Within r2SCAN meta-GGA, the Mg-Rh-Zn-Sn compound MgRh₄Zn₂Sn (R3̄m, no. 166) (remark: metallic, and in good metals electrons carry most of the heat) is found to have a Pugh ratio (K/G) of 2.11, a longitudinal wave speed cL of 5.36 km s⁻¹, a transverse wave speed cT of 2.89 km s⁻¹, an average sound speed v_avg of 3.22 km s⁻¹, a Debye temperature θD of 394 K and a minimum lattice contribution to the thermal conductivity of 1.0 W/mK. the Sc-Mn compound Sc₅Mn (C2/m, no. 12) was studied in r2SCAN meta-GGA (remark: metallic, and in good metals electrons carry most of the heat), where its Pugh ratio (K/G) equals 1.70, its longitudinal wave speed cL equals 5.52 km s⁻¹, its transverse wave speed cT equals 3.17 km s⁻¹, its average sound speed v_avg equals 3.52 km s⁻¹, its Debye temperature θD equals 368 K and its minimum lattice contribution to the thermal conductivity equals 0.81 W/mK. Within r2SCAN+rVV10, NbWS4 (Pm) (remark: metallic, and in good metals electrons carry most of the heat) is found to have a Pugh ratio (K/G) of 1.51, a longitudinal wave speed cL of 4.24 km s⁻¹, a transverse wave speed cT of 2.51 km s⁻¹, an average sound speed v_avg of 2.78 km s⁻¹, a Debye temperature θD of 312 K and a minimum lattice contribution to the thermal conductivity of 0.73 W/mK. Within r2SCAN meta-GGA, the Ti-V-Sn compound TiVSn₄ (I4/mcm, no. 140) (remark: metallic, and in good metals electrons carry most of the heat) is found to have a Pugh ratio (K/G) of 1.73, a longitudinal wave speed cL of 4.41 km s⁻¹, a transverse wave speed cT of 2.52 km s⁻¹, an average sound speed v_avg of 2.80 km s⁻¹, a Debye temperature θD of 298 K and a minimum lattice contribution to the thermal conductivity of 0.67 W/mK. Within r2SCAN meta-GGA, barium gallium oxide (Ba₃Ga₂O₆) (I4/mmm, no. 139) is found to have a Pugh ratio (K/G) of 2.19, a longitudinal wave speed cL of 5.23 km s⁻¹, a transverse wave speed cT of 2.79 km s⁻¹, an average sound speed v_avg of 3.11 km s⁻¹, a Debye temperature θD of 372 K and a minimum lattice contribution to the thermal conductivity of 0.97 W/mK. the Y-Pd-Au compound Y₅PdAu₄ (P4/mmm, no. 123) was studied in r2SCAN meta-GGA (remark: metallic, and in good metals electrons carry most of the heat), where its Pugh ratio (K/G) equals 2.87, its longitudinal wave speed cL equals 3.78 km s⁻¹, its transverse wave speed cT equals 1.84 km s⁻¹, its average sound speed v_avg equals 2.07 km s⁻¹, its Debye temperature θD equals 218 K and its minimum lattice contribution to the thermal conductivity equals 0.52 W/mK. the Sc-Zn-Ga compound ScZnGa₂ (P4/mmm, no. 123) was studied in r2SCAN meta-GGA (remark: metallic, and in good metals electrons carry most of the heat), where its Pugh ratio (K/G) equals 1.35, its longitudinal wave speed cL equals 5.33 km s⁻¹, its transverse wave speed cT equals 3.25 km s⁻¹, its average sound speed v_avg equals 3.59 km s⁻¹, its Debye temperature θD equals 420 K and its minimum lattice contribution to the thermal conductivity equals 1.0 W/mK. Within r2SCAN meta-GGA, HgB₄O₇ (Pmn2₁, no. 31) is found to have a Pugh ratio (K/G) of 1.61, a longitudinal wave speed cL of 6.60 km s⁻¹, a transverse wave speed cT of 3.85 km s⁻¹, an average sound speed v_avg of 4.27 km s⁻¹, a Debye temperature θD of 630 K and a minimum lattice contribution to the thermal conductivity of 2.0 W/mK. MnSnO4 (Cmmm) was studied in r2SCAN+U, where its Pugh ratio (K/G) equals 2.01, its longitudinal wave speed cL equals 7.73 km s⁻¹, its transverse wave speed cT equals 4.23 km s⁻¹, its average sound speed v_avg equals 4.71 km s⁻¹, its Debye temperature θD equals 637 K and its minimum lattice contribution to the thermal conductivity equals 1.9 W/mK. vanadium iron silicide (VFe₃Si₂) (P3̄m1, no. 164) was studied in r2SCAN meta-GGA (remark: metallic, and in good metals electrons carry most of the heat), where its Pugh ratio (K/G) equals 1.67, its longitudinal wave speed cL equals 7.79 km s⁻¹, its transverse wave speed cT equals 4.49 km s⁻¹, its average sound speed v_avg equals 4.99 km s⁻¹, its Debye temperature θD equals 673 K and its minimum lattice contribution to the thermal conductivity equals 1.9 W/mK. Within r2SCAN meta-GGA, Ta4Fe3 (P6/mmm) (remark: metallic, and in good metals electrons carry most of the heat) is found to have a Pugh ratio (K/G) of 1.87, a longitudinal wave speed cL of 4.91 km s⁻¹, a transverse wave speed cT of 2.74 km s⁻¹, an average sound speed v_avg of 3.05 km s⁻¹, a Debye temperature θD of 369 K and a minimum lattice contribution to the thermal conductivity of 0.95 W/mK. Within r2SCAN meta-GGA, the Mg-Cu-Al compound Mg₃Cu₂Al₇ (R3̄m, no. 166) (remark: metallic, and in good metals electrons carry most of the heat) is found to have a Pugh ratio (K/G) of 2.30, a longitudinal wave speed cL of 6.30 km s⁻¹, a transverse wave speed cT of 3.31 km s⁻¹, an average sound speed v_avg of 3.70 km s⁻¹, a Debye temperature θD of 427 K and a minimum lattice contribution to the thermal conductivity of 1.1 W/mK. Within r2SCAN meta-GGA, magnesium zirconium fluoride (MgZrF₆) (Fm3̄m, no. 225) is found to have a Pugh ratio (K/G) of 2.06, a longitudinal wave speed cL of 6.69 km s⁻¹, a transverse wave speed cT of 3.63 km s⁻¹, an average sound speed v_avg of 4.05 km s⁻¹, a Debye temperature θD of 479 K and a minimum lattice contribution to the thermal conductivity of 1.2 W/mK. hafnium zirconium nitride (Hf₂ZrN₄) (Cmcm, no. 63) was studied in r2SCAN meta-GGA, where its Pugh ratio (K/G) equals 1.77, its longitudinal wave speed cL equals 6.57 km s⁻¹, its transverse wave speed cT equals 3.73 km s⁻¹, its average sound speed v_avg equals 4.15 km s⁻¹, its Debye temperature θD equals 540 K and its minimum lattice contribution to the thermal conductivity equals 1.5 W/mK. PdRhTe4 (P2/m) was studied in r2SCAN+rVV10 (remark: metallic, and in good metals electrons carry most of the heat), where its Pugh ratio (K/G) equals 2.12, its longitudinal wave speed cL equals 3.47 km s⁻¹, its transverse wave speed cT equals 1.87 km s⁻¹, its average sound speed v_avg equals 2.08 km s⁻¹, its Debye temperature θD equals 214 K and its minimum lattice contribution to the thermal conductivity equals 0.48 W/mK. Within r2SCAN+rVV10, ZnSnSb2 (P-4m2) is found to have a Pugh ratio (K/G) of 1.87, a longitudinal wave speed cL of 3.89 km s⁻¹, a transverse wave speed cT of 2.17 km s⁻¹, an average sound speed v_avg of 2.42 km s⁻¹, a Debye temperature θD of 229 K and a minimum lattice contribution to the thermal conductivity of 0.46 W/mK. In experiments on ZnSnSb2 (I-42d), the longitudinal speed of sound is 4.028 km/s (polycrystal, 295 K, ultrasonic pulse echo), the transverse speed of sound is 2.3 km/s (corrected for porosity, at room temperature, by ultrasonic pulse echo, on a sintered polycrystal of 85% density), the mean speed of sound is 2.558 km/s (polycrystal, 295 K, Debye average of pulse-echo speeds extrapolated to zero porosity) and the Debye temperature is 243 K (polycrystal, from elastic constants, from pulse-echo speeds of sound extrapolated to zero porosity). Within r2SCAN meta-GGA, the La-Sc-Au compound LaSc₃Au₂ (Pmc2₁, no. 26) (remark: metallic, and in good metals electrons carry most of the heat) is found to have a Pugh ratio (K/G) of 2.99, a longitudinal wave speed cL of 3.63 km s⁻¹, a transverse wave speed cT of 1.74 km s⁻¹, an average sound speed v_avg of 1.96 km s⁻¹, a Debye temperature θD of 204 K and a minimum lattice contribution to the thermal conductivity of 0.48 W/mK. barium gold germanide (Ba₄Au₃Ge) (Pmm2, no. 25) was studied in r2SCAN meta-GGA (remark: metallic, and in good metals electrons carry most of the heat), where its Pugh ratio (K/G) equals 2.43, its longitudinal wave speed cL equals 2.65 km s⁻¹, its transverse wave speed cT equals 1.37 km s⁻¹, its average sound speed v_avg equals 1.53 km s⁻¹, its Debye temperature θD equals 141 K and its minimum lattice contribution to the thermal conductivity equals 0.29 W/mK. calcium niobium molybdenum oxide (Ca₂NbMoO₆) (C2/m, no. 12) was studied in r2SCAN+U, where its Pugh ratio (K/G) equals 2.24, its longitudinal wave speed cL equals 7.55 km s⁻¹, its transverse wave speed cT equals 4.00 km s⁻¹, its average sound speed v_avg equals 4.47 km s⁻¹, its Debye temperature θD equals 575 K and its minimum lattice contribution to the thermal conductivity equals 1.6 W/mK. Within r2SCAN meta-GGA, Ba4CrPa3O12 (Im-3m) is found to have a Pugh ratio (K/G) of 2.05, a longitudinal wave speed cL of 5.42 km s⁻¹, a transverse wave speed cT of 2.95 km s⁻¹, an average sound speed v_avg of 3.29 km s⁻¹, a Debye temperature θD of 385 K and a minimum lattice contribution to the thermal conductivity of 0.97 W/mK. Within r2SCAN+rVV10, ZnMnTeSe (R3m, no. 160) is found to have a Pugh ratio (K/G) of 2.74, a longitudinal wave speed cL of 3.91 km s⁻¹, a transverse wave speed cT of 1.94 km s⁻¹, an average sound speed v_avg of 2.18 km s⁻¹, a Debye temperature θD of 217 K and a minimum lattice contribution to the thermal conductivity of 0.49 W/mK. Within r2SCAN meta-GGA, Bi2Ru2O7 (Fd-3m) is found to have a Pugh ratio (K/G) of 2.18, a longitudinal wave speed cL of 5.87 km s⁻¹, a transverse wave speed cT of 3.13 km s⁻¹, an average sound speed v_avg of 3.50 km s⁻¹, a Debye temperature θD of 449 K and a minimum lattice contribution to the thermal conductivity of 1.3 W/mK. gold oxide (Au₂O₃) (Fdd2, no. 43) was studied in r2SCAN meta-GGA, where its Pugh ratio (K/G) equals 2.28, its longitudinal wave speed cL equals 3.85 km s⁻¹, its transverse wave speed cT equals 2.03 km s⁻¹, its average sound speed v_avg equals 2.26 km s⁻¹, its Debye temperature θD equals 285 K and its minimum lattice contribution to the thermal conductivity equals 0.79 W/mK. Within r2SCAN meta-GGA, KSrB₅O₉ (P2₁/c, no. 14) is found to have a Pugh ratio (K/G) of 1.88, a longitudinal wave speed cL of 5.38 km s⁻¹, a transverse wave speed cT of 3.00 km s⁻¹, an average sound speed v_avg of 3.34 km s⁻¹, a Debye temperature θD of 437 K and a minimum lattice contribution to the thermal conductivity of 1.2 W/mK.